crystal  space group  theory  volume [Å³/atom]  lab value
sodium oxide (Na2O)  Fm-3m, cubic  r²SCAN  14.0  volume 14.25 Å³/atom (diffraction)